## Cs2MoOCl5 in I4mm, (100) surface, 10.7 Å film
PBEsol results
maximum atom-resolved spin moment: 0.443 μ_B

## monoclinic AlNbO4 in C2/m, Hf substituting for Al, 25% Hf
PBEsol results
remark: doubtful: the result may have an error that comes from the set-up or the analysis
maximum atom-resolved spin moment: 0.059 μ_B

## Ca2VO3 in Immm
vdW-DF2 results
maximum atom-resolved spin moment: 2.387 μ_B

## BaMnWO6 in P312, (11-20) surface, 10.2 Å film
PBEsol results
maximum atom-resolved spin moment: 2.509 μ_B

## HoOH in F-43m
LDA results
maximum atom-resolved spin moment: 3.963 μ_B

## Sr2MnO3F(100) in P4/nmm, 3.8 Å film
HSE12s results
remark: not the ground state
maximum atom-resolved spin moment: 3.448 μ_B

## Mg2Y3CrS8 in R-3m
optB86b-vdW results
maximum atom-resolved spin moment: 2.948 μ_B

## MoGaO3(010) in C2/c, 9.1 Å film
r2SCAN+rVV10 results
remark: not the ground state
maximum atom-resolved spin moment: 1.846 μ_B

## KMnSbI6(11-20) in P312, 3.8 Å film
HSE06 results
remark: doubtful: the result may have an error that comes from the set-up or the analysis
maximum atom-resolved spin moment: 4.598 μ_B

## VCrCl4I2 in C2/m
r2SCAN+rVV10 results
remark: not the ground state
maximum atom-resolved spin moment: 2.856 μ_B

## Ga14PbAl10N25 in P1
TASK results
maximum atom-resolved spin moment: 0.188 μ_B

## BaCuCrTe3 in P21/m
MS-PBEl results
maximum atom-resolved spin moment: 3.229 μ_B

## Cu2ZnGeTe4 in I-42m, V substituting for Ge, 1 in 5
PBEsol results
maximum atom-resolved spin moment: 1.448 μ_B

## LiMgFeO3 in C2
PBEsol results
maximum atom-resolved spin moment: 3.753 μ_B

## V2CdCl6 in C2/m, sheet, 1 layer
rVV10 results
remark: not the ground state
maximum atom-resolved spin moment: 2.569 μ_B

## TlCuBiCl6 in C2
HSE06 results
maximum atom-resolved spin moment: 0.661 μ_B

## CsRb2CrF6 in Fm-3m
PBEsol results
maximum atom-resolved spin moment: 2.496 μ_B

## melilite Sr2CoGe2O7
r2SCAN results
maximum atom-resolved spin moment: 2.530 μ_B
experimental value: ordered moment = 2.81 μB (for Co, 2.5 K, neutron powder diffraction)

## Cs2ReFBr5 in I4mm
mBEEF results
remark: not the ground state
maximum atom-resolved spin moment: 2.485 μ_B

## Rb3Mn2Br7(100) in I4/mmm, 7.9 Å film
HISS results
remark: not the ground state
maximum atom-resolved spin moment: 4.703 μ_B

## PrSF(100) in P4/nmm, 5.8 Å film
HSE06 results
maximum atom-resolved spin moment: 1.912 μ_B

## NaMnCl3 in R-3
r2SCAN+rVV10 results
maximum atom-resolved spin moment: 4.562 μ_B

## V8O19N in P1
revTPSS results
maximum atom-resolved spin moment: 0.522 μ_B

## TiVO4 in Pmma, (100) surface, 5.7 Å film
r2SCAN+D3(BJ)-ATM results
remark: doubtful: the result may have an error that comes from the set-up or the analysis
maximum atom-resolved spin moment: 0.954 μ_B

## FeBi2F8 in C2/m
r2SCAN+rVV10 results
maximum atom-resolved spin moment: 3.558 μ_B

## Zr2TaTiO8 in C222
HSE06 results
maximum atom-resolved spin moment: 0.883 μ_B

## VPt2SSe5 in Cm
MVS results
maximum atom-resolved spin moment: 1.293 μ_B

## M-type gadolinium tantalate, substitutional iridium impurity at the tantalum site, 1 in 4
r2SCAN-L results
maximum atom-resolved spin moment: 6.742 μ_B

## AgCuF6 in R-3, Zn substituting for Cu, 1 in 4
r2SCAN results
maximum atom-resolved spin moment: 1.048 μ_B

## Gd2Te3 (gadolinium(III) telluride) in Pnma, (100) slab, 11.9 Å film
HSE06 results
maximum atom-resolved spin moment: 6.899 μ_B

## CaSnO3 in R-3, Ti substituting for Ca, 1 in 8
r2SCAN results
remark: doubtful: differences from other cells or methods may come from unequal k-meshes, smearings or other settings
maximum atom-resolved spin moment: 1.383 μ_B

## Sr2CoTeO6 in P21/c
PBEsol results
maximum atom-resolved spin moment: 2.498 μ_B
experimental value: ordered moment = 2.15 μB (for Co, at 2.9 K, by neutron diffraction, on a powder)